{"compound": "PbCs2Cl2At2", "space_group": "I4/mmm, tetragonal", "system": "under 1.5 GPa", "method": "PBEsol", "static dielectric constant ε_0": 9.6}
{"compound": "Ti4CN", "space_group": "Cmmm", "method": "PBEsol", "electronic DOS in a window of about ±0.4 eV centered on the Fermi energy [states/eV per atom]": 0.584, "frequency of the highest optical mode at Γ in the computed cell [cm^-1]": 699.7}
{"compound": "AlSbO3", "space_group": "R3m, rhombohedral", "method": "PBEsol", "lowest zone-center optical phonon frequency (negative if imaginary) [cm^-1]": 190.0}
{"compound": "Li2TeI4Br2", "space_group": "C2, monoclinic", "method": "HSE06+D3", "average distance between I and its 3 nearest neighbours [Å]": 2.954, "average distance between Br and its 3 nearest neighbours [Å]": 2.744}
{"compound": "HfSnPtSe6", "space_group": "R3", "system": "+1.2% biaxial strain in the (0001) plane", "method": "LDA", "calculated E_gap [eV]": 0.42}
{"compound": "ScYRb2SeS3", "space_group": "Pm, monoclinic", "method": "r2SCAN", "remark": "doubtful", "CBM effective mass [m0]": 0.67}
{"compound": "FrScS2", "space_group": "P63/mmc", "method": "SG4", "directionally averaged hole effective mass (harmonic mean) [m0]": 0.486, "modulus of rigidity (Hill average) [GPa]": 30.51, "Young's modulus (Voigt–Reuss–Hill average) [GPa]": 76.19, "elastic constant C11 [GPa]": 87.83, "elastic constant C12 [GPa]": 30.26}
{"compound": "SrScAl2", "space_group": "Amm2", "method": "HSE06", "electronic DOS in a window of about ±0.2 eV centered on the Fermi energy [states/eV per atom]": 0.340, "Fermi-surface average of v_F [10⁵ m/s]": 4.641, "modulus of rigidity (Hill average) [GPa]": 32.35, "Young's modulus (Voigt–Reuss–Hill average) [GPa]": 77.33, "ν_VRH": 0.195, "longitudinal sound velocity v_l (polycrystalline) [km s⁻¹]": 5.301}
{"compound": "YLiS2", "space_group": "P4/mmm, tetragonal", "method": "SCAN0", "calculated E_gap [eV]": 2.20}
{"compound": "zinc-blende ZnSe", "space_group": "F-43m", "method": "vdW-DF3-opt2", "mean atomic volume [Å³ per atom]": 22.8, "experiment": "volume 22.55 Å³/atom (diffraction)"}
{"compound": "SnBrI3", "space_group": "P21", "method": "r²SCAN+D3(BJ)", "remark": "doubtful", "directionally averaged hole effective mass (harmonic mean) [m0]": 1.525}
{"compound": "beta-Ga2O3", "method": "G0W0+BSE", "index of refraction n at a wavelength of 589 nm accounting for electron-hole attraction": 1.940, "experiment": "refractive index 1.93"}
{"compound": "Pb2Ag2LaSr", "space_group": "P-3m1, trigonal", "method": "r2SCAN", "mean atomic volume [Å³ per atom]": 28.7}
{"compound": "AlRhCl6", "space_group": "C2, monoclinic", "method": "HSE06+D3", "cell parameter a [Å]": 5.948, "b [Å]": 10.30, "lattice parameter c [Å]": 6.227, "density ρ [g/cm^3]": 3.132, "average nearest-neighbor distance ⟨d_NN⟩ [Å]": 2.318, "angle between the a and c axes of the conventional cell [deg]": 107.8}
{"compound": "ordered In0.6Ga0.4P0.8As0.2", "space_group": "Imm2, orthorhombic", "method": "HSE06", "remark": "without LO-TO splitting", "highest phonon wavenumber at q = 0 (without LO–TO splitting) [cm^-1]": 356}
{"compound": "wurtzite GaN", "space_group": "P6_3mc, hexagonal", "system": "+2.4% [11-20] uniaxial strain", "method": "r2SCAN", "mean atomic volume [Å³ per atom]": 11.6, "experiment": "unstrained GaN (P63mc): volume 11.52 Å³/atom (diffraction)"}
{"compound": "Mg2ZnN2", "space_group": "I4/mmm", "system": "-3.6% biaxial strain in the (100) plane, other dimensions held", "method": "r2SCAN", "elastic strain energy [meV/atom]": 39.26, "average in-plane stress (tensile positive) [GPa]": -15.73}
{"compound": "Ac2SeSBr2", "space_group": "P-4m2, tetragonal", "system": "+1.5% (001) biaxial strain", "method": "r²SCAN+D3(BJ)", "remark": "without LO-TO splitting", "highest phonon wavenumber at q = 0 (without LO–TO splitting) [cm^-1]": 214}
{"compound": "Sr2BN2Cl", "space_group": "R-3m, rhombohedral", "method": "r2SCAN", "lowest zone-center optical phonon frequency (negative if imaginary) [cm^-1]": 54.63}
{"compound": "Pb3SrS4", "space_group": "R-3m, rhombohedral", "system": "ε = +1% along [1-100], all other strain components zero", "method": "PBEsol", "lowest zone-center optical phonon frequency (negative if imaginary) [cm^-1]": 35.53}
{"compound": "PbMgSr2Te4", "space_group": "P2/m, monoclinic", "method": "PBEsol", "B_0 [GPa]": 41}
{"compound": "ordered MgPbS0.5Se1.5", "space_group": "P3m1, trigonal", "method": "vdW-DF-cx", "calculated min. direct gap [eV]": 1.626}
{"compound": "SnZn2Se4", "space_group": "I-4, tetragonal", "method": "RS-DDH", "calculated E_gap [eV]": 1.75}
{"compound": "TaNO", "space_group": "I41md", "method": "PBEsol", "ΔH_f [eV atom⁻¹]": -1.93}
{"compound": "ordered Ba0.25Sr0.75O", "space_group": "Pm-3m, cubic", "system": "under 6 GPa", "method": "HSE06", "calculated E_gap [eV]": 3.69}
{"compound": "HfAlB4", "space_group": "P6/mmm", "system": "1 + 1 superlattice", "method": "r²SCAN+SOC", "calculated E_gap [eV]": 0.00}
{"compound": "AgCo3NbTa", "space_group": "R3m, rhombohedral", "method": "SevenNet-l3i5 (machine-learned potential)", "mean atomic volume [Å³ per atom]": 14.3}
{"compound": "TiReSeTe3", "space_group": "P3m1", "method": "HSE06", "remark": "doubtful: it includes the strain energy of another functional's geometry", "ΔH_f [eV atom⁻¹]": -0.34}
{"compound": "Si3Ge2Sn", "space_group": "I-4m2, tetragonal", "system": "-3.6% [001] uniaxial strain", "method": "PET-MAD-S 1.6 (machine-learned potential)", "lowest zone-center optical phonon frequency (negative if imaginary) [cm^-1]": 68.41, "mean κ_lat (T = 300 K) [W/(m·K)]": 26.59, "phonon thermal conductivity κ_ph in the plane normal to c at 300 K [W/(m·K)]": 32.27, "mean κ_lat of the monoisotopic crystal at T = 300 K [W/(m·K)]": 29.37}
{"compound": "ZrOsSi", "space_group": "P-62m", "system": "on the lattice of ZrOsGe", "method": "r2SCAN", "average nearest-neighbor distance ⟨d_NN⟩ [Å]": 2.621, "average distance from the Si site to its 9 nearest neighbors [Å]": 2.683}
{"compound": "Al2YLa", "space_group": "P4/mmm, tetragonal", "method": "LDA", "calculated E_gap [eV]": 0.00}
{"compound": "CuSn3O4", "space_group": "Pmm2", "method": "LDA", "calculated E_gap [eV]": 0.00}